According to DFT-PBEsol, Hf4CN (I-4m2) has a ΔE$_f$ of -1.00 eV atom⁻¹.
In experiments on SrTiO3 (perovskite, Pm-3m), the formation enthalpy is -1653 kJ/mol (galvanic cell measurements). According to MACE-MPA-0+D3(BJ) (machine-learned potential), tetragonal SrTiO$_3$ (P4mm) has a ΔE$_f$ of -3.39 eV atom⁻¹.
At the DFT-PBEsol level, ScInB2O6 (R-3) (1 + 1 superlattice) shows a ΔE$_f$ of -2.63 eV atom⁻¹.
At the PET-OMat-S (machine-learned potential) level, trigonal CeCuZnP$_2$ (P3m1) shows a ΔE$_f$ of -0.75 eV atom⁻¹.